Simulation summary

Measurements on AgInTe2 (I-42d) find a = 6.42, c = 12.59 Å (chalcopyrite, 298 K). r2SCAN0 gives AgInTe2 (space group I-42d) an a-axis lattice constant of 6.505 Å and a c lattice constant of 12.756 Å.
Experimentally, GaAs (F-43m) has a = 5.65 Å (unstrained). vdW-DF-cx predicts that ZB GaAs has an a-axis lattice constant of 5.673 Å.
In experiments on Pb3Bi2S6 (Cmcm), a = 4.09, b = 13.58, c = 20.51 Å (diffraction, on the paper's own axes). OFR2 predicts that Pb3Bi2S6 (space group Cmcm) has an a-axis lattice constant of 4.073 Å, a b-axis length of 13.374 Å and a c lattice constant of 20.609 Å.
Measurements on CaMg(CO3)2 (R-3) find a = 4.81, c = 16.01 Å (dolomite). LDA gives dolomite CaMg(CO3)2 an a-axis lattice constant of 4.761 Å and a c lattice constant of 15.506 Å.
Measurements on BaHgS2 (Pmc21) find a = 4.217, b = 14.409, c = 7.335 Å (296 K, diffraction, on the paper's own axes). BEEF-vdW predicts that BaHgS2 (space group Pmc2_1) has an a-axis lattice constant of 4.293 Å, a b-axis length of 14.702 Å and a c lattice constant of 7.487 Å.
As measured, Si (Fd-3m) has a = 5.43 Å (face-centred cubic). r2SCAN+D3 gives c-Si an a-axis lattice constant of 5.424 Å.
r2SCAN0 gives TeCl4 (space group C2/c) an a-axis lattice constant of 17.378 Å, a b-axis length of 10.648 Å, a c lattice constant of 15.639 Å and a β of 116.87 degrees.
In the lab, ScPd (Pm-3m) shows a = 3.282 Å (CsCl type). HSE06+D3 gives CsCl-type ScPd an a-axis lattice constant of 3.240 Å.
As measured, Cu3SbSe4 (I-42m) has a = 5.654 Å. SCAN gives permingeatite (Cu3SbSe4) an a-axis lattice constant of 5.656 Å and a c lattice constant of 11.251 Å.
Experimentally, Fe2O3 (R-3c) has a = 5.035, c = 13.749 Å (α, 298 K). revPBE+D3 gives α-Fe2O3 (space group R-3c) an a-axis lattice constant of 5.003 Å and a c lattice constant of 13.816 Å.
As measured, Ce3Pd3Bi4 (I-43d) has a = 10.052 Å (X-ray diffraction). LAK gives Ce3Pd3Bi4 (space group I-43d) an a-axis lattice constant of 10.243 Å.
When ZnBr2 (I41/acd) is measured, a = 11.434, c = 21.8 Å. r2SCAN predicts that ZnBr2 (space group I4_1/acd) has an a-axis lattice constant of 11.809 Å and a c lattice constant of 21.537 Å.